DFT results

trigonal CuBe3AlO5 in No. 156; DFT (r2SCAN); ΔE_f: -2.70 eV atom⁻¹
Li2ZrSnS4 in P2/c, (121) surface, slab: large; the study of adsorption in HSE06 (starting from r2SCAN+D3's structures); adsorption energy E_ads of CO calculated with the HSE06 hybrid functional: -0.46 eV
monoclinic ZnIr2S4(103) in No. 12; DFT (r2SCAN); surface formation energy: 0.60 J m-2
tetragonal TaW4GeB2(114) in No. 140; DFT (r2SCAN); surface formation energy: 2.77 J m-2
hexagonal Co3PdPt2 in No. 193; DFT (r2SCAN); bulk modulus B: 195 GPa
rhombohedral Rh5Pd3Sn2 in No. 166; DFT (r2SCAN); shear modulus: 74 GPa; Young's modulus: 198 GPa
monoclinic Ca2PaN3 in No. 12; hybrid DFT (HSE06); calculated E_gap: 2.83 eV
rhombohedral AlRhO3 in No. 161; DFT (r2SCAN); volume per atom: 9.6 Å^3/atom
tetragonal Ti3Ta2Re4Pd(102) in No. 123; DFT (r2SCAN); surface formation energy: 3.03 J m-2
monoclinic Ho15Ga29Sb(001) in No. 8; DFT (r2SCAN) (remark: on the Ga2Sb side of (001), next to Ga and Ho); H2 dissociated-state energy with the fragments next to each other (r2SCAN meta-GGA): -0.58 eV
rhombohedral Sr2PbSnTe4 in No. 166; DFT (r2SCAN); total magnetic moment per atom: 0.00 μB/atom
calcite-type ytterbium borate(10-14); DFT (r2SCAN); E_vac − E_VBM: 6.35 eV
tetragonal Be4ThO6 in No. 121; DFT (r2SCAN); ΔE_f: -3.13 eV atom⁻¹
monoclinic Er2Pt9Ga3(110) in No. 15; DFT (r2SCAN); surface formation energy: 1.53 J m-2
monoclinic Co4NiPt in No. 5; DFT (r2SCAN); magnitude of the spin polarisation of the Fermi-level density of states: 68 %; energy gain of the FM state over the most stable alternative spin configuration: 25.9 meV per magnetic atom
Na3Li3Cr2F12 in Ia-3d; r2SCAN+U; volume per atom: 11.5 Å^3/atom [lab value: volume 11.71 Å³/atom (diffraction)]